rhombohedral Al4C3 [R-3m], (11-20) surface, 6.7 Å film; HSE06; calculated minimum direct energy gap: 2.511 eV
Ga3AsP2 [Cmc21, orthorhombic], (1 0 0) surface, 17.5 Å slab; PBEsol; calculated minimum direct energy gap: 1.379 eV
Al2GaP2As [P3m1, trigonal], (11-20) surface, 5.9 Å slab; PBE; calculated minimum direct energy gap: 0.514 eV
TaReS4 [Pm, monoclinic], 2D sheet, 2-layer; optB86b-vdW; calculated minimum direct energy gap: 1.442 eV
GaAlBAs3 [P3m1, trigonal], (11-20) surface, 3.8 Å slab; revPBE; calculated minimum direct energy gap: 1.695 eV
ZrSnS4 [P2/m], sheet, 2 layers; HSE06; calculated minimum direct energy gap: 1.767 eV
Na3I2Br [P-6m2, hexagonal]; HSE06; calculated minimum direct energy gap: 4.280 eV
cubic indium phosphide [F-43m, cubic], (1 1 0) surface, 4.2 Å slab; HSE06@PBE; calculated minimum direct energy gap: 2.508 eV; vs measured: bulk InP (zincblende, F-43m): band gap = 1.34 eV (300 K, direct)
MgZrN2 [R-3m], (10-10) surface, 4.7 Å film; PBE; calculated minimum direct energy gap: 0.393 eV
AlInGaPSb2 [C2221, orthorhombic], (1 1 0) surface, 17.2 Å slab; r2SCAN+rVV10; calculated minimum direct energy gap: 0.953 eV
B1 cesium iodide, (1 1 0) surface, 10.8 Å slab; PBE+D3(BJ); calculated minimum direct energy gap: 3.574 eV; vs measured: CsI (Pm-3m): band gap = 6.0 eV (approximate, undoped)
ordered GaTe0.5Se0.5 [P63mc, hexagonal], 2D sheet, 2-layer; HSE06@PBE; calculated minimum direct energy gap: 1.653 eV; vs measured: GaTe0.5Se0.5 (alloy, monoclinic, C2/m): band gap = 1.8 eV (nanostructure, photoluminescence)
chalcopyrite silver gallium selenide, (1 1 0) surface, 6.3 Å slab; LDA; calculated minimum direct energy gap: 1.346 eV; vs measured: bulk AgGaSe2 (I-42d): band gap = 1.8 eV (powder, optical band gap)
La2GaAlO6 [I4/m, tetragonal]; revPBE+D3(BJ); calculated minimum direct energy gap: 3.646 eV
ordered Ge0.25Si0.75 [R3m, rhombohedral], (11-20) surface, H-terminated 3.9 Å slab; PBE0@PBE; calculated minimum direct energy gap: 3.525 eV
ordered Zr0.5Ti0.5O2 [I-4m2, tetragonal]; PBE; calculated minimum direct energy gap: 2.510 eV; vs measured: Zr0.5Ti0.5O2 (alloy, Pbcn): band gap = 3.65 eV (diffuse reflectance at room temperature)